DFT results

PbFCl-type SrFCl, point defect Te$_{\mathrm{Cl}}$, 1 out of 8 | r2SCAN meta-GGA | total magnetization of the cell 0.999 μB | maximum local spin moment 0.432 μB
Zn$_{3}$SeTe$_{2}$ (space group P3m1, trigonal), point defect V$_{\mathrm{Zn}}^{0}$ (site 4 of 6), 36-atom supercell | r2SCAN meta-GGA | mean radial shift ⟨Δr⟩ of the defect's first neighbours (negative if inward) -0.181 Å | maximum atomic displacement in the host lattice 0.216 Å
ZrTi$_{2}$N$_{3}$ (space group P$\bar{3}$m1, trigonal), (10$\bar{1}$0) face, t$_{film}$ = 5.4 Å | rev-vdW-DF2 | density of states within about 0.2 eV of the Fermi energy 0.526 states/eV per atom
2H-TaS$_{2}$, point defect Bi$_{\mathrm{S}}$, 1 out of 16 | optB88-vdW | density of states within about 0.4 eV of the Fermi energy 0.575 states/eV per atom
AgAl3 (space group C2/m) | DFT (PBEsol) | density of states within about 0.2 eV of the Fermi energy 0.315 states/eV per atom
rock-salt CdO, point defect Hg$_{\mathrm{Cd}}$, 1 out of 16 | r2SCAN meta-GGA | unit-cell parameter a 4.735 Å | mean dopant-site bond length (CN = 6) 2.418 Å | relative change in mean atomic volume 0.651 %
1T-SnSSe, ultrathin sheet, 2 layers thick | DFT-LDA (remark: doubtful) | ionization energy 6.49 eV
Cu3RhCo2Al6 (space group Cmmm) | LAK (remark: doubtful) | maximum local spin moment 1.166 μB
W$_{3}$S$_{4}$Se$_{2}$ (space group Cm, monoclinic) | rev-vdW-DF2 | harmonic average of the effective mass of holes over crystal directions 0.753 m_0
PbCdSSe (space group P3m1), (11-20) surface, 4.1 Å film | HSE06@PBE | ionization energy 5.58 eV
Cs4Cd3PbBr12 (space group Im-3m) | r2SCAN meta-GGA | harmonic average of the effective mass of holes over crystal directions 0.554 m_0 | ΔH$_{mix}$ relative to CsPbBr$_{3}$ (Pm$\bar{3}$m) and CsCdBr$_{3}$ (Pm$\bar{3}$m) -2.945 meV per atom
MgTiAgTl, (110) slab, thickness of about 10 Å, with substitution of the outermost Tl by In | DFT (PBE) | magnetic moment 0.07 μ_B/atom
TiMoN2 (space group P-6m2) | PET-OMAD-S (machine-learned potential) | min. optical phonon freq. at Γ (imag. as negative) 229.5 1/cm
ScInAlN$_{3}$ (space group P3m1, trigonal), (11$\bar{2}$0) face, t$_{film}$ = 9.4 Å | DFT (PBEsol) | conduction band minimum below the vacuum level 3.84 eV
Ta$_{3}$N$_{5}$, (001) slab, around 10 Å in thickness | DFT (PBE) | conduction band minimum below the vacuum level 3.47 eV
Nb$_{2}$RuPt (space group P4/mmm, tetragonal), (110) face, t$_{film}$ = 4.0 Å | DFT (PBEsol) (remark: doubtful) | density of states within about 0.2 eV of the Fermi energy 1.088 states/eV per atom
TiSiO$_{4}$ (space group Cmmm, orthorhombic), (100) face, t$_{film}$ = 6.2 Å | DFT-LDA | conduction band minimum below the vacuum level 4.94 eV
MoRuGe$_{2}$ (space group P2$_{1}$, monoclinic), (100) face, t$_{film}$ = 14.7 Å | DFT (PBEsol) | work function Φ 4.63 eV
Mg$_{4}$S$_{3}$Te (space group Pm, monoclinic), point defect Bi$_{\mathrm{Te}}$ (site 2 of 2), 1 out of 4 | r2SCAN meta-GGA (remark: doubtful) | total magnetization of the cell 0.333 μB | maximum local spin moment 0.087 μB
vacancy-ordered double perovskite Cs$_{2}$SnBr$_{6}$ (space group Fm$\bar{3}$m, cubic), point defect V$_{\mathrm{Cs}}^{0}$, 36-atom supercell, referenced to the pure elements | DFT (PBE) (remark: doubtful: it includes the strain energy of another functional's geometry) | defect formation energy 4.93 eV
2H beta-GaSe | PBE+D3(BJ) | calculated widest band gap in the vicinity of the Fermi level 0.843 eV | calculated HOMO-LUMO gap 0.843 eV; vs lab value: band gap 2.01 eV (295 K, photoluminescence peak)
rorisite (CaFCl) (space group P4/nmm, tetragonal) | DFT (PBE) | CBM effective mass 0.71 m_0
Si$_{2}$CGe (space group P6$_{3}$mc, hexagonal), point defect Si$_{\mathrm{C}}^{0}$, 32-atom supercell | DFT (PBE) | density of states within about 0.4 eV of the Fermi energy 0.180 states/eV per atom
CoAl$_{7}$ (space group P$\bar{6}$m2, hexagonal), point defect Cu$_{\mathrm{Co}}$, 1 out of 4 | WC | density of states within about 0.4 eV of the Fermi energy 0.451 states/eV per atom | total magnetization of the cell 0.004 μB | maximum local spin moment 0.002 μB
SnGeSeTe (space group R3m, rhombohedral) | AM05 (remark: doubtful: the gap is so narrow that the bands may be inverted) | harmonic average of the effective mass of holes over crystal directions 0.205 m_0
TiNbSi$_{4}$ (space group F222, orthorhombic), point defect Zn$_{\mathrm{Si}}$ (14-fold site), x_Zn = 4.17% | DFT (PBE) | density of states within about 0.4 eV of the Fermi energy 0.280 states/eV per atom
SrI2 (space group Pnma) | DFT (PBE) | mean atomic volume 44.9 Å³/atom; vs lab value: volume 42.38 Å³/atom (diffraction)
IrPt$_{2}$ (space group Immm, orthorhombic) | DFT (PBE) | mean atomic volume 15.2 Å³/atom
TiPdSi$_{2}$ (space group Pmn2$_{1}$, orthorhombic), (010) face, t$_{film}$ = 17.2 Å | DFT (PBEsol) | average nearest-neighbour interatomic distance 2.503 Å | film thickness t from the outermost nuclear positions 15.60 Å | closest atom–atom distance 2.404 Å
CsICl$_{2}$ (space group R$\bar{3}$m, rhombohedral), (11$\bar{2}$0) face, t$_{film}$ = 12.0 Å | HSE06@PBE | ionization energy 6.47 eV
NiTeSe (space group P3m1, trigonal) | r2SCAN+D3(BJ) | unit-cell parameter a 3.699 Å | c-axis lattice parameter 5.053 Å
ZrTiO4 (space group I-4m2), Ta substituting for Ti, under -1% of biaxial strain in the (001) plane, 1 in 5 | DFT-LDA | unit-cell parameter a 3.822 Å | c-axis lattice parameter 10.28 Å | mean dopant-site bond length (CN = 6) 1.973 Å | relative change in mean atomic volume 1.073 %